Experimentally, FeAs (Pnma) has an ordered moment of 0.5 μB (orthorhombic MnP-type, powder, for Fe, 12 K, neutron diffraction). DFT (PBEsol) gives MnP-type iron monoarsenide (space group Pnma, No. 62) a DOS near E_F (about ±0.4 eV) of 0.620 states/eV per atom and a largest local magnetic moment (spin contribution) of 1.100 μB.

r²SCAN+rVV10 predicts that AlPN2 (space group Amm2, No. 38) (remark: doubtful) has a DOS near E_F (about ±0.4 eV) of 0.184 states/eV per atom.

DFT (PBE) gives PdCo2 (space group P-6m2) a DOS near E_F (about ±0.4 eV) of 1.014 states/eV per atom, a spin polarization P close to the Fermi level of -66.23 % and a largest local magnetic moment (spin contribution) of 1.898 μB.

DFT (PBEsol) gives Fe2PtPd (space group P4/mmm) (no spin) a DOS near E_F (about ±0.4 eV) of 2.154 states/eV per atom.

DFT (r2SCAN) predicts that YMn6Sn6 (space group P6/mmm) (remark: doubtful: the average over energy may be far from the value at the Fermi level itself, and can even change the other way) has a DOS near E_F (about ±0.4 eV) of 0.556 states/eV per atom and a spin polarization P close to the Fermi level of -15.99 %.

DFT (PBE) predicts that W3VGeSi7 (space group I4mm, No. 107) has a DOS near E_F (about ±0.4 eV) of 0.259 states/eV per atom.

DFT (r2SCAN) gives the Pt-Sn compound Pt3Sn7 (space group Im-3m, No. 229) a DOS near E_F (about ±0.4 eV) of 0.394 states/eV per atom.

WC gives ruthenium cobalt palladium silicide (RuCoPd2Si8) (space group P4mm, No. 99) ((001) plane strained biaxially by -3%) a DOS near E_F (about ±0.4 eV) of 0.307 states/eV per atom.

DFT-LDA gives Pd4SiGe3 (space group P21/m) (at 3 GPa) a DOS near E_F (about ±0.4 eV) of 0.275 states/eV per atom.

LAK predicts that Co8Ge5Si3 (space group R3, No. 146) (at p = 3 GPa) has a DOS near E_F (about ±0.4 eV) of 0.405 states/eV per atom.

AM05 predicts that Pt8GeSi3 (space group Imm2) (at 4 GPa) has a DOS near E_F (about ±0.4 eV) of 0.355 states/eV per atom.

DFT (PBEsol) predicts that tritungsten carbide (W3C) (space group Pnma, No. 62) (in the Cr3C lattice) has a DOS near E_F (about ±0.4 eV) of 0.376 states/eV per atom.

revPBE predicts that the Nb-Ru-Al compound Nb3Ru8Al (space group R3m, No. 160) has a DOS near E_F (about ±0.4 eV) of 1.110 states/eV per atom.

When Fe3Al (D03, Fm-3m) is measured, the ordered moment is 1.46 μB (for Fe, 298 K, A site, neutron diffraction). WC predicts that L12 triiron aluminide (space group Pm-3m, No. 221) (alternating spin-up and spin-down (111) planes) has a DOS near E_F (about ±0.4 eV) of 1.180 states/eV per atom and a largest local magnetic moment (spin contribution) of 1.603 μB.

DFT (r2SCAN) gives WMo3O8 (space group Cmmm) (on the lattice of WRu3O8) a DOS near E_F (about ±0.4 eV) of 0.440 states/eV per atom.

optB88-vdW gives PbSi5C3Ge3 (space group P3m1) a DOS near E_F (about ±0.4 eV) of 0.259 states/eV per atom.